Ti2CuAl (space group P4/mmm) was studied in r2SCAN meta-GGA, where its DOS within ~0.2 eV of E_F equals 0.844 states/eV per atom.

Pt2CuAl (space group P3m1) was studied in DFT (PBEsol), where its DOS within ~0.2 eV of E_F equals 0.375 states/eV per atom, its average electron speed at the Fermi level equals 6.170 10⁵ m/s, its modulus of rigidity (Hill average) equals 77.24 GPa, its Hill-averaged Young's modulus equals 205.9 GPa, its c11 equals 323.2 GPa and its c12 equals 154.6 GPa.

rock-salt SnAs (uniaxial [001] strain of +2%, laterally clamped) was studied in DFT (PBEsol), where its DOS within ~0.2 eV of E_F equals 0.320 states/eV per atom, its average electron speed at the Fermi level equals 14.73 10⁵ m/s, its ħω_p (directional average) equals 8.791 eV, its intraband plasma energy for polarisation parallel to the basal plane equals 8.871 eV, its intraband plasma energy for polarisation parallel to the c axis equals 8.628 eV and its directionally averaged resistivity–mean free path product equals 9.342 10⁻¹⁶ Ω m².

Li (space group Im-3m) ((001) plane strained biaxially by +1.6%) was studied in rev-vdW-DF2, where its DOS within ~0.2 eV of E_F equals 0.482 states/eV per atom, its average electron speed at the Fermi level equals 8.312 10⁵ m/s, its ħω_p (directional average) equals 6.713 eV, its intraband plasma energy for polarisation parallel to the basal plane equals 6.684 eV, its intraband plasma energy for polarisation parallel to the c axis equals 6.771 eV and its directionally averaged resistivity–mean free path product equals 9.389 10⁻¹⁶ Ω m². In the lab, unstrained Li (Im-3m) shows a plasma energy of 6.4 eV (by fitting optical data).

PtCu3 (space group Pm-3m) (+0.75% biaxial strain in the (111) plane) was studied in DFT-LDA, where its DOS within ~0.2 eV of E_F equals 0.460 states/eV per atom and its average electron speed at the Fermi level equals 5.210 10⁵ m/s.

YAuPb (space group F-43m) was studied in DFT-LDA, where its DOS within ~0.2 eV of E_F equals 0.068 states/eV per atom.

HfZrN2 (space group P4/mmm) (on the lattice of HfZrC2) was studied in DFT (PBE), where its DOS within ~0.2 eV of E_F equals 0.351 states/eV per atom and its average electron speed at the Fermi level equals 9.143 10⁵ m/s.

Al3N2As (space group P3m1) was studied in DFT-LDA, where its DOS within ~0.2 eV of E_F equals 0.214 states/eV per atom.

Within DFT (PBEsol), AlB2-type VB2 is found to have a DOS within ~0.2 eV of E_F of 0.391 states/eV per atom, an average electron speed at the Fermi level of 5.029 10⁵ m/s, a ħω_p (directional average) of 6.165 eV, an intraband plasma energy for polarisation parallel to the basal plane of 5.882 eV, an intraband plasma energy for polarisation parallel to the c axis of 6.695 eV and a directionally averaged resistivity–mean free path product of 7.113 10⁻¹⁶ Ω m².

Within r2SCAN meta-GGA, Al (space group Fm-3m) is found to have a DOS within ~0.2 eV of E_F of 0.367 states/eV per atom, an average electron speed at the Fermi level of 14.91 10⁵ m/s, a ħω_p (directional average) of 12.35 eV and a directionally averaged resistivity–mean free path product of 5.358 10⁻¹⁶ Ω m². In the lab, it shows a plasma energy of 14.75 eV (fcc, optical) and a product of resistivity and mean free path of 7.6 10⁻¹⁶ Ω m² (single crystal, by Fuchs' model, residual resistivity against thickness).

Within DFT (PBE), Cu2Al3 (space group P-3m1) is found to have a DOS within ~0.2 eV of E_F of 0.245 states/eV per atom.

Within DFT (PBE), W2CoNi (space group Pmmm) is found to have a DOS within ~0.2 eV of E_F of 0.666 states/eV per atom and an average electron speed at the Fermi level of 3.945 10⁵ m/s.

Within DFT (PBE), AlB2-type TiB2 (space group P6/mmm) is found to have a DOS within ~0.2 eV of E_F of 0.136 states/eV per atom, a ħω_p (directional average) of 3.601 eV, an intraband plasma energy for polarisation parallel to the basal plane of 3.696 eV, an intraband plasma energy for polarisation parallel to the c axis of 3.402 eV, a directionally averaged resistivity–mean free path product of 22.77 10⁻¹⁶ Ω m² and a resistivity–mean free path product in the basal plane of 20.86 10⁻¹⁶ Ω m².

AgCd (space group Pm-3m) (+2.4% uniaxial strain along [111]) was studied in DFT (PBEsol), where its DOS within ~0.2 eV of E_F equals 0.247 states/eV per atom, its average electron speed at the Fermi level equals 15.43 10⁵ m/s, its ħω_p (directional average) equals 9.232 eV, its intraband plasma energy for polarisation parallel to the basal plane equals 9.229 eV, its intraband plasma energy for polarisation parallel to the c axis equals 9.239 eV and its directionally averaged resistivity–mean free path product equals 8.868 10⁻¹⁶ Ω m².

IrPtNiAl3 (space group P4mm) was studied in DFT (PBE), where its DOS within ~0.2 eV of E_F equals 0.323 states/eV per atom.

Within AM05, hexagonal WC (space group P-6m2) is found to have a DOS within ~0.2 eV of E_F of 0.146 states/eV per atom.

fluorite-type PtGa2 (space group Fm-3m) (-2% biaxial strain in the (110) plane) was studied in DFT (PBEsol), where its DOS within ~0.2 eV of E_F equals 0.372 states/eV per atom, its average electron speed at the Fermi level equals 10.61 10⁵ m/s, its ħω_p (directional average) equals 8.329 eV, its directionally averaged resistivity–mean free path product equals 8.019 10⁻¹⁶ Ω m² and its mean in-plane stress (negative in compression) equals -3.193 GPa.

antiperovskite Ni3CdC (keeping the Ni3CdN lattice) was studied in DFT-LDA, where its DOS within ~0.2 eV of E_F equals 0.802 states/eV per atom and its largest single-site spin moment (m_max) equals 0.000 Bohr magnetons.

Within WC, Li2MgIn (space group Fm-3m) is found to have a DOS within ~0.2 eV of E_F of 0.303 states/eV per atom and an average electron speed at the Fermi level of 9.975 10⁵ m/s.

WVN (space group R3m) was studied in WC, where its DOS within ~0.2 eV of E_F equals 0.618 states/eV per atom and its average electron speed at the Fermi level equals 3.459 10⁵ m/s.

Within MS2, NaCl-type SnSb is found to have a DOS within ~0.2 eV of E_F of 0.414 states/eV per atom and an average electron speed at the Fermi level of 14.04 10⁵ m/s.

B2 RuAl (space group Pm-3m) was studied in r2SCAN meta-GGA, where its DOS within ~0.2 eV of E_F equals 0.758 states/eV per atom and its average electron speed at the Fermi level equals 5.785 10⁵ m/s.

Within revTPSS, CuAl5 (space group P4/mmm) is found to have a DOS within ~0.2 eV of E_F of 0.397 states/eV per atom.

Within DFT (PBEsol), HfB2 (space group P6/mmm) (keeping the TiB2 lattice) is found to have a DOS within ~0.2 eV of E_F of 0.091 states/eV per atom, a ħω_p (directional average) of 4.941 eV, an intraband plasma energy for polarisation parallel to the basal plane of 5.122 eV, a directionally averaged resistivity–mean free path product of 20.46 10⁻¹⁶ Ω m², a resistivity–mean free path product in the basal plane of 18.60 10⁻¹⁶ Ω m² and a ρ × λ parallel to the c axis of 25.56 10⁻¹⁶ Ω m².

RuNi (space group R-3m) was studied in DFT (PBEsol), where its DOS within ~0.2 eV of E_F equals 1.309 states/eV per atom, its average electron speed at the Fermi level equals 3.715 10⁵ m/s, its ħω_p (directional average) equals 7.449 eV, its intraband plasma energy for polarisation parallel to the basal plane equals 7.782 eV, its intraband plasma energy for polarisation parallel to the c axis equals 6.733 eV and its directionally averaged resistivity–mean free path product equals 4.711 10⁻¹⁶ Ω m².

TiAl3-type InPd3 (space group I4/mmm) was studied in DFT (PBEsol), where its DOS within ~0.2 eV of E_F equals 0.425 states/eV per atom, its average electron speed at the Fermi level equals 6.185 10⁵ m/s, its ħω_p (directional average) equals 5.683 eV, its intraband plasma energy for polarisation parallel to the basal plane equals 5.346 eV, its intraband plasma energy for polarisation parallel to the c axis equals 6.304 eV and its directionally averaged resistivity–mean free path product equals 11.21 10⁻¹⁶ Ω m².

Within DFT (PBE), SnS (space group P42/mmc) (on the lattice of PtS) is found to have a DOS within ~0.2 eV of E_F of 0.524 states/eV per atom.

Within WC, IrAl3 (space group P63/mmc) is found to have a DOS within ~0.2 eV of E_F of 0.238 states/eV per atom.

Within DFT (PBEsol), Ga (space group Cmce) (under +5.4% shear between [010] and [001]) is found to have a DOS within ~0.2 eV of E_F of 0.218 states/eV per atom, an average electron speed at the Fermi level of 7.817 10⁵ m/s, a ħω_p (directional average) of 6.066 eV, a directionally averaged resistivity–mean free path product of 16.14 10⁻¹⁶ Ω m², an energy difference ΔE with respect to the unstrained lattice of 6.907 meV/atom and a σ_shear of 2.134 GPa.

Within DFT (PBEsol), TaInS2 (space group P-6m2) is found to have a DOS within ~0.2 eV of E_F of 0.329 states/eV per atom and an average electron speed at the Fermi level of 4.803 10⁵ m/s.

TiV2CN2 (space group P-6m2) was studied in r2SCAN meta-GGA, where its DOS within ~0.2 eV of E_F equals 0.384 states/eV per atom, its spin polarization P close to the Fermi level equals -50.95 % and its largest single-site spin moment (m_max) equals 0.484 Bohr magnetons.

Within DFT (PBEsol), rock-salt ZrC (space group Fm-3m) (16 GPa) is found to have a DOS within ~0.2 eV of E_F of 0.147 states/eV per atom, a modulus of rigidity (Hill average) of 194.2 GPa, a Hill-averaged Young's modulus of 478.7 GPa, a c11 of 634.0 GPa, a c12 of 130.9 GPa and a c44 of 163.1 GPa. In the lab, ZrC (B1, Fm-3m) at ambient pressure shows a shear modulus of 178 GPa (300 K). In the lab, ZrC (cubic, Fm-3m) at ambient pressure shows a Young's modulus of 382 GPa (293 K) and a C12 of 98.7 GPa (single crystal, 298 K). In the lab, ZrC (rock salt, Fm-3m) at ambient pressure shows a C11 of 472 GPa (single crystal) and a C44 of 159.3 GPa (single crystal).